When the NNi2Sn2Sr2(010) surface (space group C2/m, monoclinic) (6.2 Å film) is calculated with PBEsol, the surface energy is 1.1 J/m2. When a gallium dopant on a tin site (Ga_{Sn}) (site 1 of 3) in AuSb3Sn4 (space group Pmn21, orthorhombic) (1 in 16) is calculated with r2SCAN, the a is 9.072 Å, the b-axis lattice constant is 7.961 Å, the c lattice constant is 7.637 Å, the ⟨dNN⟩ (dopant site, 4-fold coordination) is 2.675 Å and the change in average atomic volume is -1.511 %. When the N2S2Sr5(110) surface (space group C2/m, monoclinic) (13.4 Å film) is calculated with mTASK, the ionisation energy is 2.4 eV. When La substituting for Sc in Sc2TiRh5B2 (space group P4/mbm) (1 in 8) is calculated with r2SCAN+SOC, the DOS within ~0.4 eV of EF is 0.309 states/eV per atom. We ran PBEsol on the AgAs2(001) surface (space group P21/c, monoclinic) (11.5 Å film) and found that its surface energy is 0.9 J/m2. When the ordered Mg0.5Zn0.5O(100) surface (space group P-4m2, tetragonal) (8.1 Å film) is calculated with HISS, the calculated E_gap is 4.4 eV. Experiment gives Mg0.5Zn0.5O (alloy, P63mc) a band gap of 4.5 eV (film). When In4N8Sc3Y (space group R3m, rhombohedral) is calculated with PET-OMAD-S (machine-learned potential), the G_Hill is 113.3 GPa, the Young's modulus E in the Hill approximation is 281.2 GPa, the single-crystal elastic constant C11 is 347.9 GPa, the single-crystal elastic constant C12 is 106.2 GPa, the single-crystal elastic constant C13 is 94.02 GPa and the single-crystal elastic constant C33 is 348.3 GPa. We ran WC on AgAuPt8 (space group P2/m, monoclinic) and found that its DOS within ~0.4 eV of EF is 1.239 states/eV per atom and its formation energy referenced to the R-3m phases of Pt4Ag and Pt4Au is -5.202 meV atom⁻¹. We ran HISS on a film with its surfaces parallel to the (11-20) planes of CdInPSe (about 8 Å thick (on the ordered crystal's own axes), with As for the outermost P) and found that its calculated E_gap is 2.4 eV. We ran PET-OMAD-S (machine-learned potential) on ordered Sc0.75In0.25N (space group I4/mmm, tetragonal) and found that its formation enthalpy is -1.5 eV per atom. When Ni6SnTe2 (space group I4mm, tetragonal) is calculated with r2SCAN, the cell volume per atom is 15 A^3/atom. We ran optB88-vdW on a neutral scandium antisite on the iridium site (Sc_{Ir}) in InIrNiSc (space group F-43m, cubic) (32-atom cell, from the pure elements) (remark: doubtful: it includes the strain energy of another functional's geometry) and found that its formation enthalpy is 2.0 eV.